Within SevenNet-0 (machine-learned potential), orthorhombic Ca2RuO4 in Cmce (+0.75% uniaxial deformation along [010]) is found to have an elastic strain energy of 0.169 meV/atom and a uniaxial stress σ (positive in tension) of 0.565 GPa.
Within MACE-MPA-0+D3(BJ) (machine-learned potential), Mo2SSe3 in P-6m2 (-1.5% biaxial strain in the (0001) plane) is found to have an elastic strain energy of 7.060 meV/atom and an avg. in-plane stress (+ = tension) of -3.969 GPa.
Within SevenNet-l3i5 (machine-learned potential), tetragonal FePt2Ni in P4/mmm is found to have a volume of 13.2 Å^3/atom.
Within PET-OMat-S (machine-learned potential), monoclinic Ni2GeSi in P21 is found to have a volume of 12.3 Å^3/atom.
rhombohedral La2GeI2 in R-3m was studied in r²SCAN+D3(BJ), where its formation enthalpy equals -1.66 eV atom⁻¹.
Within PBEsol, hydrophilite (CaCl2) is found to have a unit cell dimension c of 4.130 Å and an average nearest-neighbor distance ⟨dNN⟩ of 2.717 Å. As measured, it has a = 6.24, c = 4.2 Å (on the paper's own axes).
tetragonal MnRu2Al in I4/mmm (-3% biaxial strain parallel to (001), zero out-of-plane strain) was studied in PBEsol, where its magnetic moment per atom equals 0.00 Bohr magnetons per atom.
2H-SiC in P63mc (-1.5% (0001) biaxial strain) was studied in Vashishta (force field) (remark: without LO-TO splitting), where its highest phonon wavenumber at q = 0 (without LO–TO splitting) equals 1028 1/cm. In experiments on unstrained SiC (3C (zinc blende), F-43m), the highest zone-centre phonon is 797.5 cm⁻¹ (292 K, FTIR reflectance).
W2MoSi6 in C222 (+1% biaxial strain in the (001) plane) was studied in PBE0, where its theoretical minimum direct energy gap equals 1.585 eV.
monoclinic Zn4S3Se in Pm (-0.75% uniaxial deformation along [001]) was studied in PBEsol, where its conduction-band effective mass equals 0.15 m0.
A sheet of Nb2SSe3 was studied in PBE, where its mean density of states in a window of roughly ±0.2 eV centred on EF equals 0.834 states/eV per atom.
Within PBEsol, Fe3C in Pnma (-1.5% biaxial strain in the (100) plane) is found to have a volume of 8.9 Å^3/atom. Experimentally, unstrained Fe3C (Pnma) has a volume of 9.68 Å³/atom (200 K, diffraction).
tetragonal CrB in I41/amd (under +6.75% shear between [110] and [001]) was studied in r2SCAN, where its mean density of states in a window of roughly ±0.2 eV centred on EF equals 0.515 states/eV per atom, its elastic strain energy equals 28.16 meV/atom and its shear stress τ equals 16.20 GPa.
Within GFN1-xTB (tight binding), wurtzite InN in P63mc is found to have an elastic stiffness c44 of 22.83 GPa, a Poisson's ratio νH in the Hill approximation of 0.335, an estimated Vickers hardness (empirical correlation) of 4.308 GPa, a longitudinal wave velocity of the polycrystalline aggregate of 4.325 km s⁻¹, a speed of sound (shear waves, polycrystal) of 2.155 km s⁻¹ and a ΘD (elastic) of 277.8 K. When it is measured, the nanoindentation hardness is 8.8 GPa (295 K, nanoindentation on the basal faces) and the Debye temperature is 660 K (298 K). When InN (P63mc) is measured, the C44 is 55 GPa (film, grazing-incidence inelastic x-ray scattering).
Within SevenNet-0 (machine-learned potential), Bi3V3N8 in Pm (-2.4% uniaxial strain along [100]) is found to have a volume of 16.9 Å^3/atom.
Within RPBE, Ru3PtNi3Ge4 in P3m1 (-0.75% biaxial strain in the (0001) plane) is found to have a mean density of states in a window of roughly ±0.4 eV centred on EF of 0.711 states/eV per atom.
Within PBEsol, Sr2HfSnO6 in Fm-3m (on the lattice of Sr2HfGeO6) is found to have a lowest zone-centre optic mode frequency (negative when imaginary) of -213.0 1/cm, an ε∞ (isotropic average) of 4.201, a direction-averaged n(0) of 2.050 and an optical anisotropy Δn (ne − no) of 0.000.
Within PET-MAD-S 1.6 (machine-learned potential), MgCu2SnTe4 in I-4 is found to have a lowest zone-centre optic mode frequency (negative when imaginary) of 52.71 1/cm.
Within PET-MAD-S 1.6 (machine-learned potential), monoclinic GeSi5N8 in Pm (-1.5% (010) biaxial strain) is found to have a volume of 10.4 Å^3/atom.
defect chalcopyrite CdAl2Te4 was studied in HSE06@PBE, where its theoretical band gap equals 2.30 eV.
Within MACE-MPA-0 (machine-learned potential), monoclinic IrPtGeSi in Pm is found to have a volume of 15.6 Å^3/atom.
Within PBEsol, tetragonal In6AlBN8 in P-42m (remark: doubtful: the gap is so narrow that the bands may be crossed or inverted) is found to have a theoretical minimum direct energy gap of 0.464 eV.
Within PBEsol, tetragonal ScHf3Al12 in P4mm is found to have a mean density of states in a window of roughly ±0.4 eV centred on EF of 0.293 states/eV per atom.
monoclinic Hf2Ta3NbC6 in Cm was studied in MACE-MPA-0 (machine-learned potential), where its formation enthalpy equals -0.79 eV atom⁻¹.
Within PBE, M'-type YTaO4 is found to have a volume of 12.5 Å^3/atom. Experiment gives it a volume of 12.22 Å³/atom (diffraction).
Within r²SCAN+rVV10, Al3B4N7 in Cm (at 2 GPa) is found to have a longest N–X distance (X = first-shell neighbor) of 1.574 Å and a volume change of -4.943 %.
Ti2SiGe in C2/m (+1% biaxial strain in the (001) plane) was studied in revPBE, where its mean density of states in a window of roughly ±0.2 eV centred on EF equals 0.593 states/eV per atom.
Within PBEsol, In2GeSiO7 in Cm (+2.4% biaxial strain in the (001) plane) is found to have a volume of 12.8 Å^3/atom.
Within PET-OMat-S+D3(BJ) (machine-learned potential), orthorhombic ZnGeN2 in Pna21 is found to have a volume of 11.5 Å^3/atom. Experimentally, it has a volume of 11.40 Å³/atom (diffraction).
SrCaVO4 in I4mm (+2.25% shear strain between [001] and [110]) was studied in PBE, where its magnetic moment per atom equals 0.12 Bohr magnetons per atom.
monoclinic InGaAl2N4 in Cm (+4.5% uniaxial deformation along [001], cell otherwise fixed) was studied in PBE, where its average nearest-neighbor distance ⟨dNN⟩ equals 1.965 Å, its distance from gallium to the closest atom in its first coordination shell equals 1.940 Å and its longest Ga–X distance (X = first-shell neighbor) equals 2.120 Å.
cubic CoCaCr4O8 in F-43m was studied in rigid-ion Morse (force field) (remark: not the ground state), where its B0 equals 171 GPa.